At the MACE-MPA-0 (machine-learned potential) level, monoclinic Ga6As3P2Sb [Cm] shows a volume of 23.6 Å³/atom.
According to PET-MAD-S 1.6 (machine-learned potential), tetragonal SnRaLi2Se4 [I-42m] has a volume of 28.8 Å³/atom.
At the HSE06 hybrid DFT level, Mg2SeTe [R3m] shows a volume of 29.9 Å³/atom.
According to MACE-MPA-0 (machine-learned potential), monoclinic MoReNb4 [P2/m] has a volume of 17.1 Å³/atom.
At the HSE06 hybrid DFT level, orthorhombic CrW5Mo3 [Imm2] shows a volume of 15.2 Å³/atom.
At the r2SCAN meta-GGA level, tetragonal Nb3ZrC2N2 [P4/mmm] shows a volume of 11.4 Å³/atom.
At the SevenNet-l3i5 (machine-learned potential) level, tetragonal Mn6Mo3CrV2 [I4mm] shows a volume of 12.3 Å³/atom.
According to PET-OMat-S (machine-learned potential), V2MoNi [P4/mmm] has a volume of 13.4 Å³/atom.
According to HSE06 hybrid DFT, monoclinic ZrCuF6 [C2/m] (remark: doubtful) has a volume of 16.5 Å³/atom.
According to r2SCAN meta-GGA, tetragonal Ga3AlY2La2 [P-4m2] has a volume of 24.9 Å³/atom.
At the DFT (PBEsol) level, orthorhombic In5P3S3 [Pmm2] shows a volume of 26.2 Å³/atom.
According to PET-OMat-S (machine-learned potential), tetragonal AlFe3V2 [P4/mmm] has a volume of 11.8 Å³/atom.
According to DFT (PBEsol), trigonal Sr3BaSi8 [P-3m1] has a volume of 23.3 Å³/atom.
According to r²SCAN+D3(BJ), W3SeS4Te [Cm] has a volume of 19.8 Å³/atom.
According to DFT (PBEsol), cubic Li8SO3 [Pm-3m] has a volume of 9.7 Å³/atom.
According to HSEsol, trigonal Ru2MgCaO6 [P312] (remark: not the ground state; doubtful) has a volume of 11.8 Å³/atom.
According to DFT (PBEsol), orthorhombic Al2In2PSb3 [Cmm2] has a volume of 29.3 Å³/atom.
According to DFT (PBEsol), tetragonal Li2MgSiS4 [I-42m] has a volume of 19.7 Å³/atom.
According to HSEsol, tetragonal SnZnCu2S4 [I-42m] has a volume of 19.4 Å³/atom. Experiment gives SnZnCu2S4 (I-4) a volume of 20.02 Å³/atom (293 K, diffraction).
At the r2SCAN meta-GGA level, monoclinic InCu2SeS2 [Cc] shows a volume of 20.8 Å³/atom.
At the HSE12 level, orthorhombic Al2In2PSbAs2 [Cmm2] shows a volume of 26.1 Å³/atom.
According to r2SCAN meta-GGA, trigonal Zn2Hg2SeTe3 [P3m1] has a volume of 30.5 Å³/atom.
According to DFT (PBEsol), tetragonal Ru4Nb3Ta [I4/mmm] has a volume of 15.4 Å³/atom.
At the DFT (PBEsol) level, monoclinic Mg2TeS5 [C2/c] shows a volume of 21.4 Å³/atom.
According to MACE-MPA-0 (machine-learned potential), HfZrCTe [P-3m1] has a volume of 17.7 Å³/atom.
According to MACE-MPA-0 (machine-learned potential), monoclinic SnIn2Au6 [C2/m] has a volume of 20.3 Å³/atom.
According to HSE06 hybrid DFT, BiGa2AlN4 [Ama2] has a volume of 13.0 Å³/atom.
According to DFT (PBEsol), MnP-type NiGe has a volume of 13.1 Å³/atom. As measured, it has a volume of 13.40 Å³/atom (diffraction).
At the PET-OMat-S (machine-learned potential) level, monoclinic Ni2Ti3Zr2 [C2/m] shows a volume of 17.2 Å³/atom.
According to MACE-MPA-0 (machine-learned potential), Y2CoS [P21/m] has a volume of 21.3 Å³/atom.
According to r²SCAN+D3(BJ), monoclinic TaZr2SeS4Te [Cm] has a volume of 23.6 Å³/atom.
According to EAM (force field), tetragonal NiPt4Co4 [I4/mmm] has a volume of 12.6 Å³/atom.